First-principles data

Task: estimate the r²SCAN+rVV10 result for ordered Ac2Te2.5S0.5 (Pmc21, no. 26).
Answer: formation energy per atom -2.0 eV/atom

Task: estimate the r2SCAN result for Ca2BC2N2(CN) (P1, no. 1).
Answer: mass per unit volume 2.00 g/cm^3, energy above the convex hull of competing phases 516 meV atom⁻¹ and E_coh 5.68 eV/atom

Task: estimate the r2SCAN result for Na4CuO4 (I4/m, no. 87) (remark: the magnetic order is undecided).
Answer: magnetic moment per atom 0.1 μ_B/atom

Experimentally, Al4SiC4 (P63mc) has a bulk modulus of 182 GPa (powder, 295 K, energy-dispersive synchrotron X-ray diffraction to 6 GPa).
Q: What does PBE give for hexagonal Al4SiC4?
A: The compression modulus is 168 GPa.

Q: What does G₀W₀@r²SCAN (with r²SCAN's spin-orbit coupling added) give for BaMgI4 (I-4, no. 82)?
A: The calculated spin-orbit-corrected G0W0 minimum direct gap is 5.00 eV and the calculated minimum direct gap minus fundamental gap from G0W0 with spin-orbit coupling is 0.00 eV.

Q: What does r²SCAN+rVV10 give for Na4Be3Si3As2 (Pmm2, no. 25)?
A: The magnetic moment per atom is 0.0 μ_B/atom.

Q: What does r²SCAN+U give for Ni4MnO8 (P1, no. 1)?
A: The magnetic moment per atom is 0.2 μ_B/atom.

Task: estimate the PBEsol+DMFT at 600 K, paramagnetic result for Na2CrCl4 (P21/c) (double counting: following, kelvin: 600).
Answer: DMFT band gap in the paramagnetic phase 2.1 eV, largest long-lived local moment of the paramagnet along a single axis from dynamical mean-field theory 4.0 Bohr magnetons and maximum DMFT instantaneous local moment √⟨m_z²⟩ 4.01 Bohr magnetons

Task: estimate the HSE06 result for Y2Mg7S10 (C2/m).
Answer: formation energy per atom -1.8 eV/atom

Task: estimate the HSE06 result for K2HgIBr3 (P21, no. 4).
Answer: calculated bandgap energy 3.4 eV

Q: What does r²SCAN+rVV10 give for Bi2Zr5S13 (R-3m, no. 166)?
A: The magnetic moment per atom is 0.0 μ_B/atom.

Q: What does PBE give for W3Ru4SnB2 (P4/mbm, no. 127)?
A: The mass per unit volume is 13.43 g/cm^3, the E_coh is 6.87 eV/atom and the density of states at the Fermi energy is 0.49 per eV per atom.

Q: What does HSE06 give for SrPb2P2 (P63/mmc, no. 194)?
A: The calculated Eg^dir is 0.62 eV.

Q: What does r2SCAN give for VCo2B4 (Immm, no. 71)?
A: The G is 212 GPa and the E is 518 GPa.

Q: What does r2SCAN give for Pt5CuGa2 (I4/mmm)?
A: The magnetic moment per atom is 0.0 μ_B/atom.

Task: estimate the PBE result for KLiPt3 (P-6m2, no. 187).
Answer: volume per atom 21 Å^3/atom

In the lab, Sn2OF2 (C2/m) shows a volume of 18.87 Å³/atom (diffraction).
Task: estimate the HSE06+D3 result for Sn2OF2 (Amm2, no. 38).
Answer: volume per atom 18 Å^3/atom

Task: estimate the r2SCAN result for K2Ni3S2 (R-3m, no. 166).
Answer: calculated bandgap energy 0.0 eV

Q: What does BEEF-vdW against the same structure give for B2 NiGa (Pm-3m) (compare: structure)?
A: The BEEF-vdW energy relative to the lower-energy structure reported in its trial is 38 meV atom⁻¹.

Q: What does r²SCAN+U, with Eu²⁺ and U = 5 eV give for EuSiO3 (Pm-3m)?
A: The r2SCAN+U bandgap with 4f electrons treated as valence is 0.72 eV.

Task: estimate the r2SCAN result for the (111) surface of V3Al (Pm-3m).
Answer: work function Φ 4.6 eV

Q: What does r2SCAN give for NaHSe (Ama2, no. 40)?
A: The mass per unit volume is 2.59 g/cm^3, the energy above the convex hull of competing phases is 8 meV atom⁻¹ and the E_coh is 2.68 eV/atom.

Q: What does r2SCAN give for RbAgCrO4 (P31c, no. 159)?
A: The magnetic moment per atom is 0.0 μ_B/atom.

Q: What does r2SCAN give for CeAu4Ga2 (I4/mmm)?
A: The mass per unit volume is 13.22 g/cm^3, the energy above the convex hull of competing phases is 57 meV atom⁻¹, the E_coh is 3.81 eV/atom and the density of states at the Fermi energy is 0.34 per eV per atom.